First-principles data

At the PET-OMat-S+D3(BJ) (machine-learned potential) level, Hf₂As₂S in P3̄m1 shows a formation energy per atom of -0.81 eV/atom.
At the PET-OMat-S (machine-learned potential) level, Sr₃SiSe in P3m1 (pressurized to 1 GPa) (remark: without LO-TO splitting) shows a highest Γ-point phonon frequency of 273 cm^-1.
According to PBEsol, SnSi₂ in I4̄m2 (ε_biax = -1.5% in the (001) plane) has a cell volume per atom of 24.0 A^3/atom.
According to PBE, cubic perovskite lead metastannate has a unit cell dimension a of 4.130 Å.
At the WC level, NiCoGe₂ in Pmc2₁ (ε_biax = +2% in the (100) plane) shows a density of electronic states g(E) within roughly 0.2 eV on either side of the Fermi level of 0.425 states/eV per atom.
At the PET-OMat-S (machine-learned potential) level, MnP-type palladium monosilicide in Pnma shows a cell volume per atom of 15.1 A^3/atom. Experiment gives it a volume of 14.51 Å³/atom (diffraction).
According to GFN1-xTB (tight binding), VTiC₂ in Imma has an aggregate shear-wave velocity V_S of 4.719 km/s and an elastic-constant Debye temperature T_D of 751.2 K.
According to MACE-MPA-0 (machine-learned potential), zinc germanium nitride in R3m has a cell volume per atom of 12.1 A^3/atom. Experimentally, ZnGeN2 (Pna21) has a volume of 11.40 Å³/atom (diffraction).
According to PBEsol, TaNbSi2 in R-3m (at 12 GPa) has a cell volume per atom of 15.6 A^3/atom.
According to PET-OMat-S (machine-learned potential), Sr4Sn3 in I-43d (remark: without LO-TO splitting) has a highest Γ-point phonon frequency of 118 cm^-1.
At the PBE level, Fe4Ta2O9 in P-3c1 (-0.75% biaxial strain in the (0001) plane) shows a magnetization M of 1.07 Bohr magnetons per atom.
At the PBE+D3 level, beta-LiAsSe₂ (remark: doubtful) shows an effective mass of electrons of 0.28 m_0.
According to vdW-DF-C09, Bi₈AuPd in C222 has a cell volume per atom of 28.6 A^3/atom.
At the PBEsol level, tetragonal germanium disulfide in I4̄2d shows a lowest ω_opt(Γ) (< 0 if imaginary) of 88.92 cm^-1.
According to GW (G0W0 from PBE), Mo₃WTe₈ in Pmm2 ((010) plane strained biaxially by +1.6%, remaining dimensions unchanged) (remark: doubtful: the step to a band edge, which was taken from another method's bands, may not hold here) has a calculated VBM–CBM gap of 1.02 eV.
According to r²SCAN+rVV10, Au2AgSb in Amm2 (remark: doubtful) has a density of electronic states g(E) within roughly 0.2 eV on either side of the Fermi level of 0.292 states/eV per atom.
According to LDA, AgGaSeTe in P4/mmm has a density of electronic states g(E) within roughly 0.2 eV on either side of the Fermi level of 0.436 states/eV per atom and a mean carrier speed at the Fermi energy of 7.976 10⁵ m/s.
According to PBE, Ru₂AgNi in P4mm has a calculated VBM–CBM gap of 0.00 eV.
At the PBE+U level, HgNi3OF6 in Cmc21 shows a magnetization M of 0.00 Bohr magnetons per atom.
According to CHGNet 0.3.0 (machine-learned potential), WZr₄C₅ in R3̄m has a cell volume per atom of 12.5 A^3/atom.
According to PBE0@PBE, Cd₂SSe in P4̄m2 (+1.2% shear, axes [100] and [001]) has a calculated smallest valence-to-conduction band gap at the same k-point of 2.364 eV.
At the LDA level, NbZrBaKO₆ in F4̄3m shows a calculated VBM–CBM gap of 2.32 eV.
According to PBEsol, ReWSe₄ in P6̄m2 (pressurized to 2 GPa) has a calculated VBM–CBM gap of 0.00 eV.
According to revPBE, Cr2F5 in C2/c has a magnetization M of 1.00 Bohr magnetons per atom.
At the TPSS level, Hf₂BiKO₆ in Amm2 shows a calculated VBM–CBM gap of 3.56 eV.
According to LDA, Cs2CoS2 in Ibam has a density of electronic states g(E) within roughly 0.2 eV on either side of the Fermi level of 0.696 states/eV per atom, an electron spin polarization in an energy window around E_F of -90.83 % and a largest atomic spin magnetic moment of 2.117 μ_B.
At the r²SCAN+rVV10 level, WTa₂CN₂ in Amm2 (-3% [010] uniaxial strain) shows a cell volume per atom of 11.2 A^3/atom.
At the PBEsol level, cobalt monogermanide in Pnma shows a volumetric mass density of 8.572 g/cm³, a mean NN distance of 2.319 Å, a unit cell dimension a of 5.378 Å, a b-axis length of 3.134 Å, a unit cell dimension c of 6.049 Å and a ⟨d_NN⟩ (Co site, 10-fold coordination) of 2.555 Å. When CoGe (Ni3Sn4 type, C2/m) is measured, the density is 8.24 g/cm³ (pycnometric).
According to MACE-MPA-0 (machine-learned potential), SrPbTi2O6 in Fm-3m (+2% biaxial strain in the (001) plane, other dimensions held) has an E_strain of 11.81 meV per atom and a mean biaxial stress (tension positive) of 7.227 GPa.
At the PET-OMat-S (machine-learned potential) level, Cu₆SbAsSe₈ in Amm2 (ε_biax = +0.75% in the (001) plane) shows a cell volume per atom of 22.8 A^3/atom.
At the SevenNet-l3i5+D3(BJ) (machine-learned potential) level, tetragonal hafnia shows a B_0 of 184 GPa. Measurements on HfO2 (PbCl2 type, Pnma) find a bulk modulus of 340 GPa.
At the MACE-MPA-0 (machine-learned potential) level, CuIr₃WTa in R3m (remark: without LO-TO splitting) shows a highest Γ-point phonon frequency of 348 cm^-1.